At the r²SCAN level, orthorhombic Y₃Rh (Pnma, #62) shows a magnetization M of 0.13 μB/atom.

At the r²SCAN level, InS (P63/mmc) shows a cell volume per atom of 27.5 Å3/atom. Experiment gives InS (Pnnm) a volume of 23.29 Å³/atom (diffraction).

At the GGA-PBEsol level, rhombohedral Zr₂CN (R3̄m, #166) shows an e-ph-limited resistivity at room temperature, minimised over current direction of 11.59 micro-ohm cm, a resistivity anisotropy ρ_max/ρ_min of 1.01, an electron-phonon resistivity at 77 K in the Ziman approximation of 0.69 micro-ohm cm, a relative temperature coefficient of the electron-phonon resistivity, d(ln ρ)/dT, at room temperature of 0.48 % per K, a τ_Drude(300 K) of 10.0 fs and a ħω_p (PBEsol) of 6.49 eV.

According to r²SCAN, hexagonal RaSn₃ (P6₃/mmc, #194) has a crystal density of 7.07 g/cm^3, a cohesive energy (E_coh) of 3.24 eV atom⁻¹ and a DOS(EF) of 0.436 per eV per atom.